Calculated properties

| Compound | Symmetry | System | Method | Remark | Result | lab value |
|---|---|---|---|---|---|---|
| orthorhombic MgZn<sub>2</sub>O<sub>3</sub> | Imm2 | Ga atom occupying a Zn lattice site (Ga<sub>Zn</sub>), 1 of 10 replaced | DFT (PBE) | - | substitution energy -0.09 eV | - |
| orthorhombic Nb<sub>2</sub>AsP(010) surface | Imm2 | 3.4 Å thick film | DFT (PBE) | doubtful: it includes the strain energy of another functional's geometry | surface energy 1.82 J/m² | - |
| trigonal TaSiC<sub>2</sub> | P3m1 | Al atom occupying a Si lattice site (Al<sub>Si</sub>) (site 2 of 3), 1 of 12 replaced | PET-MAD-S 1.6 (machine-learned potential) | - | substitution energy 0.03 eV | - |
| Hf3ZrO8 | Pmm2 | neutral Hf vacancy (site 1 of 2), 24-atom cell | DFT (PBEsol) | - | calculated widest gap near the Fermi level 3.685 eV; calculated gap between filled and empty levels 0.000 eV | - |
| Bi<sub>2</sub>Sb<sub>4</sub>Se<sub>3</sub>Te<sub>6</sub> | - | nanosheet | hybrid DFT (HSE06) | - | ionization potential 5.45 eV | - |
| orthorhombic Sr<sub>3</sub>CaSi<sub>8</sub> | C222 | - | DFT (PBE) | doubtful | density of states within about 0.4 eV of the Fermi level 0.286 states/eV per atom | - |
| trigonal ScGe<sub>2</sub>SbTe<sub>5</sub> | P3m1 | neutral Ge antisite on the Te site (Ge<sub>Te</sub>) (next to 6 Ge), 36-atom supercell, referenced to the pure elements | DFT (PBE) | doubtful: it includes the strain energy of another functional's geometry | defect formation energy 1.58 eV | - |
| In2GaAl3As6 | C2/m | neutral In vacancy, 36-atom cell | DFT (LDA) | - | density of states within about 0.4 eV of the Fermi level 0.408 states/eV per atom | - |
| tetragonal Ni<sub>2</sub>ZnO<sub>4</sub> | I4<sub>1</sub>/a | - | hybrid DFT (HSE06) | - | largest spin moment on one atom 0.885 μB | - |
| rutile-type CrO<sub>2</sub> | - | - | MACE-MPA-0 (machine-learned potential) | - | volume 10.1 Å³ per atom | volume = 9.50 Å³/atom (diffraction) |
| orthorhombic W<sub>2</sub>S<sub>3</sub>Te | Pmc2<sub>1</sub> | nanosheet, 2 monolayers | r2SCAN+D3(BJ) | doubtful | electron affinity 3.30 eV | - |
| ZrMoTeO8 | P3m1 | sheet, 2 layers | rev-vdW-DF2 | doubtful | ionization potential 9.22 eV | - |
| TiTaGe2Si2 | C2 | - | rev-vdW-DF2 | doubtful: it includes the strain energy of another functional's geometry | energy of formation -0.34 eV per atom | - |
| rhombohedral BiSbSe<sub>3</sub> | R3m | nanosheet, 1L | DFT (LDA) | - | electron affinity 5.29 eV | - |
| tetragonal Ag<sub>2</sub>ReTcO<sub>8</sub> | I-4 | - | DFT (PBE) | - | mean electron mass 1.22 electron masses | - |
| orthorhombic Ta<sub>2</sub>NbRu<sub>9</sub> | Cmmm | Pt atom occupying a Ru lattice site (Pt<sub>Ru</sub>) (site 2 of 4), x_Pt = 11.1% | TPSS | - | density of states within about 0.4 eV of the Fermi level 0.977 states/eV per atom | - |